1. body-centered cubic elemental silver: GFN1-xTB (tight binding) mean atomic volume 19.0 Å^3/atom; vs measured: Ag (Fm-3m): volume = 16.87 Å³/atom (diffraction)
2. trigonal Al1 N3 Sc2 in #164: PBE mean atomic volume 10.5 Å^3/atom
3. monoclinic Hf1 S3 Se5 Sn3 in #6: SevenNet-0+D3(BJ) (machine-learned potential) mean atomic volume 24.2 Å^3/atom
4. cubic Cd1 In4 Mg1 S8 in #216: r2SCAN mean atomic volume 22.9 Å^3/atom
5. rock-salt calcium telluride in #225: PET-OMat-S (machine-learned potential) mean atomic volume 32.8 Å^3/atom; vs measured: volume = 31.93 Å³/atom (diffraction)
6. Ag3Cu3Sn2 in Pmm2: LDA mean atomic volume 15.8 Å^3/atom
7. tetragonal Ni9 Sb1 Sn2 in #139, -3% [100] uniaxial strain: PBE mean atomic volume 12.9 Å^3/atom
8. cubic Gd2 Mn1 O6 Ru1 in #225: CHGNet 0.3.0 (machine-learned potential) mean atomic volume 12.4 Å^3/atom
9. iridium: PBE mean atomic volume 14.5 Å^3/atom; vs measured: volume = 14.15 Å³/atom (diffraction)
10. cubic STO in #221, (110) biaxial strain, ε = -1%: rigid-ion Morse (force field) mean atomic volume 11.9 Å^3/atom; vs measured: unstrained SrTiO3 (Pm-3m): volume = 11.91 Å³/atom (diffraction)
11. tetragonal Ir1 La1 P1 in #109, (110) biaxial strain, ε = -0.75%: PBEsol mean atomic volume 19.9 Å^3/atom
12. trigonal Nb1 Se2 Te2 W1 in #156, (0001) biaxial strain, ε = -2%: PBE+D3(BJ) mean atomic volume 21.8 Å^3/atom
13. trigonal aluminum antimonate in #152, (0001) biaxial strain, ε = -1.5%: PBE mean atomic volume 16.0 Å^3/atom
14. hexagonal Mn2 S1 Se1 in #187: PBEsol mean atomic volume 16.0 Å^3/atom
15. Ge3Si in R-3m, +1.5% biaxial strain in the (0001) plane: PBE mean atomic volume 23.5 Å^3/atom
16. orthorhombic Co1 Fe4 Ni1 Pt2 in #38: PET-OMat-S (machine-learned potential) mean atomic volume 11.6 Å^3/atom
17. fcc niobium metal: PBEsol mean atomic volume 18.4 Å^3/atom; vs measured: Nb (Im-3m): volume = 17.98 Å³/atom (diffraction)
18. trigonal Ba1 Bi2 Mg2 in #164, (0001) biaxial strain, ε = -1.5%: PET-OMAD-S+D3(BJ) (machine-learned potential) mean atomic volume 31.2 Å^3/atom; vs measured: unstrained Ba1 Bi2 Mg2 (P-3m1): volume = 33.63 Å³/atom (diffraction)
19. hexagonal Cd1 F1 Hg1 P1 in #187: PBE+D3 mean atomic volume 21.8 Å^3/atom
20. tetragonal F2 O1 Sb2 Sr2 Ti2 in #139, (001) biaxial strain, ε = +0.5%: PBE mean atomic volume 20.1 Å^3/atom
21. tetragonal tungsten diarsenide in #139: MACE-MPA-0 (machine-learned potential) mean atomic volume 17.8 Å^3/atom
22. Cd4ZnSeS4 in Cm, -2.4% uniaxial strain along [010]: BLYP mean atomic volume 26.2 Å^3/atom
23. orthorhombic Al2 Ni1 Ti1 in #26, (100) biaxial strain, ε = +1%: PET-MAD-S 1.6 (machine-learned potential) mean atomic volume 14.4 Å^3/atom
24. Hg2SSe in R3m: LDA mean atomic volume 26.3 Å^3/atom